- (001)-oriented beta-Ag₂Se surface, d_slab = 15.4 Å: HSE06 calculated VBM–CBM gap 0.35 eV; vs experiment: bulk Ag2Se (orthorhombic, P212121): band gap = 0.15 eV
- Hf₂SiGeO₈ in Immm: SCAN calculated VBM–CBM gap 2.06 eV
- (112̄0)-oriented CaEu surface in P6̄m2, d_slab = 11.7 Å: PBE calculated VBM–CBM gap 0.00 eV
- (112̄0)-oriented CdZnO₂ surface in R3m, d_slab = 5.0 Å: PBEsol calculated VBM–CBM gap 1.06 eV
- orthorhombic Cd₂SnO₄: HSE06@PBE calculated VBM–CBM gap 1.96 eV
- (010)-oriented WMo₄C₅ surface in Amm2, d_slab = 14.5 Å: r²SCAN calculated VBM–CBM gap 0.00 eV
- InGaCdO4 in R3m: PBEsol calculated VBM–CBM gap 0.65 eV
- (110)-oriented tetragonal LaC₂ surface, d_slab = 8.3 Å: optB88-vdW calculated VBM–CBM gap 0.00 eV; vs experiment: bulk LaC2 (tI6 (CaC2 type), I4/mmm): band gap = 0 eV (a metal, no gap)
- Ga₃P₂As in I4̄m2: HSE06@PBE calculated VBM–CBM gap 2.10 eV
- Li4AuCuSb2 in R3m: HSE06+D3(BJ) calculated VBM–CBM gap 0.55 eV
- Ru2CoPtAl4 in P4/mmm: PBEsol calculated VBM–CBM gap 0.00 eV
- PtS₂ in P3̄m1, sheet, number of layers: 3: LDA+SOC calculated VBM–CBM gap 0.52 eV; vs experiment: PtS2 (1T layered, P-3m1): band gap = 1.03 eV (few layers, film, 3.8 nm, 77 K, STS)
- (112̄0)-oriented CuPt-type InAlP₂ surface, d_slab = 6.0 Å: PBEsol calculated VBM–CBM gap 0.56 eV; vs experiment: Al0.5In0.5P (alloy, F-43m): smallest direct gap = 2.61 eV (film, 6e+17 carriers per cm³, p-type cladding layer in laser structure, photoreflectance)
- MgSn₃O₄ in Pmm2: HSE06 calculated VBM–CBM gap 0.91 eV
- (0001)-oriented GaAlO₃ surface in R3̄, d_slab = 8.8 Å: HSE06@PBE calculated VBM–CBM gap 5.52 eV; vs experiment: GaAlO3 (alloy, R-3c): band gap = 6.45 eV (film, XPS energy-loss onset)
- HfZrCN in P3m1, (11-20) surface, 8.0 Å film: PBE calculated VBM–CBM gap 0.00 eV